First-principles data

[r2SCAN+rVV10] V₂MoS₆ in P6₃/mmc: formation energy from the elements = -1.03 eV atom⁻¹
[diffusion Monte Carlo on cohesion (with LDA's fixed nodes)] barium acetylide (BaC₂) in P4₂/mnm: cohesive energy E_coh from diffusion quantum Monte Carlo = 5.78 eV atom⁻¹
[r2SCAN+U] Cu₅FeRh₆O₁₃ in P6̄m2: resultant moment per magnetic site with spin orientations relaxed = 0.00 μB
[r²SCAN] SrCrO₂ in Cmcm: modulus of rigidity = 58 GPa, tensile modulus = 145 GPa
[r²SCAN] Co₃Cu₅ in Pmmm (remark: the magnetic order is undecided): largest atom-resolved magnetic moment = 1.97 μB, net magnetization = 0.00 T, spin polarization ratio at the Fermi energy (absolute value) = 0.00 %, energy by which FM order is favored over the best competing order = -3 meV per magnetic atom
[r2SCAN+rVV10] CsRb₂TlAt₄ in P4/mmm, (210)-oriented surface (remark: perhaps lowered by a distortion): surface energy per unit area = 0.25 J m⁻²
[PBEsol+DMFT at 600 K with a fixed double counting] Lu2Fe4GeSiC2 in Cm: magnetic-ion share of the DMFT DOS at the gap edge where that share is smaller (0 if gapless or if a wide band sets the gap) = 0.00 %
[r2SCAN+rVV10] KNiCoTe₂ in I4̄m2: modulus of rigidity = 18 GPa, tensile modulus = 46 GPa
[r2SCAN+rVV10] MnGeSi2N5 in P21/m: calculated band gap = 2.00 eV
[r²SCAN] Ti₆Mn₉BeGa₂ in C2: B_0 = 82 GPa
[r²SCAN] Sc₂MoO₆ in P2₁/c: crystallographic density D_x = 4.41 g/cm3, E_hull (compound itself excluded from the hull) = 34 meV/atom, cohesion energy = 6.49 eV atom⁻¹
[HSE06] aluminium phosphate (AlPO₄) in Fd3̄m: calculated band gap = 6.77 eV [expt.: AlPO4 (phase not stated): optical gap = 8.1 eV]
[r²SCAN] MnFe₅ in P6₃mc, (112̄2)-oriented surface: surface energy per unit area = 1.95 J m⁻²
[r²SCAN] TiWO5 in P21/c: volume = 11.2 A^3/atom
[r²SCAN] Fe₉Si in I4₁/a, (130)-oriented surface: surface energy per unit area = 2.51 J m⁻²
[r²SCAN] PdGa₂O₃ in P2₁/m (remark: the magnetic order is undecided): largest atom-resolved magnetic moment = 0.44 μB, net magnetization = 0.07 T, spin polarization ratio at the Fermi energy (absolute value) = 59 %, energy by which FM order is favored over the best competing order = 0.0 meV per magnetic atom
[r2SCAN+rVV10] KCrSe₂ in R3̄m (remark: the magnetic order is undecided): largest atom-resolved magnetic moment = 2.99 μB, net magnetization = 0.38 T, energy by which FM order is favored over the best competing order = 0.0 meV per magnetic atom [expt.: saturation moment per atom = 0.6825 μB (in a saturating field, 2 K, vibrating-sample magnetometry)]
[r2SCAN+rVV10] LaTiAs₂ in Pbcm, no spin: crystallographic density D_x = 5.93 g/cm3, cohesion energy = 5.16 eV atom⁻¹, N(E_F) = 0.486 per eV per atom
[r²SCAN] CrTiTaS₂ in I4mm: B_0 = 69 GPa
[r2SCAN+U] Ni₃VO₅ in P1̄: volume = 10.0 A^3/atom
[r²SCAN] Y3Sc5Ni8 in Pm-3m: crystallographic density D_x = 5.89 g/cm3, cohesion energy = 4.74 eV atom⁻¹, N(E_F) = 0.639 per eV per atom
[r²SCAN] VAl₃C₃ in P6₃/mmc: modulus of rigidity = 135 GPa, tensile modulus = 325 GPa
[r²SCAN] W₂SiO₆ in P1̄: crystallographic density D_x = 8.13 g/cm3, E_hull (compound itself excluded from the hull) = 178 meV/atom, cohesion energy = 6.41 eV atom⁻¹
[r2SCAN+DMFT at 600 K, paramagnetic] CsRb₃CaCr₃Br₆Cl₆ in R3̄, double counting: following, kelvin: 600: largest long-time local moment (z component, paramagnetic DMFT) = 3.89 μB